* ordered Sn₀.₂Ge₀.₁Si₀.₇ [Imm2]: PET-OMAD-S (machine-learned potential) volume per atom 22.8 Å³ per atom
* InAl₂N₃ [P3̄m1]: PET-OMat-S (machine-learned potential) volume per atom 9.9 Å³ per atom
* Cu2Sb-type MnAlGe: PBEsol volume per atom 14.4 Å³ per atom [measured: volume 15.15 Å³/atom (diffraction)]
* ordered Mo₀.₂₅W₀.₇₅S₂ [P6̄m2]: r²SCAN+rVV10 volume per atom 19.8 Å³ per atom
* SnHfNb₂S₈ [P2/m]: HSE06+D3(BJ) volume per atom 19.9 Å³ per atom
* NiTaP₂ [P6₃/mmc]: SevenNet-l3i5 (machine-learned potential) volume per atom 14.1 Å³ per atom
* Mg₂Zn₃SeTe₄ [R3m]: PET-OMAD-S+D3(BJ) (machine-learned potential) volume per atom 27.6 Å³ per atom
* ZnTeO₄ [P2/c], under 4 GPa pressure: PET-OMat-S+D3(BJ) (machine-learned potential) volume per atom 11.1 Å³ per atom
* ZrGaAl₂ [I4/mmm]: HSE06 volume per atom 17.5 Å³ per atom
* CaLaRhPt [Amm2]: HISS volume per atom 23.4 Å³ per atom
* CoNiAgIr [Pmm2], -1% axial strain in the [010] direction: HSE06 volume per atom 14.3 Å³ per atom
* NbMoS3Se [P3m1], -1.5% uniaxial strain along [11-20]: r²SCAN+D3(BJ) volume per atom 19.1 Å³ per atom
* MgInBr₃ [Pm3̄m]: r²SCAN volume per atom 29.5 Å³ per atom [measured: MgInBr3 (Pnma): volume 28.69 Å³/atom (diffraction)]
* ordered Cd₀.₈Hg₀.₂S [R3m], under 8 GPa pressure: r²SCAN volume per atom 23.0 Å³ per atom
* FeNi₃B₂ [Fmm2]: r²SCAN (remark: not the ground state) volume per atom 8.7 Å³ per atom
* CsKNb₂O₆ [R3m]: ωB97X volume per atom 14.5 Å³ per atom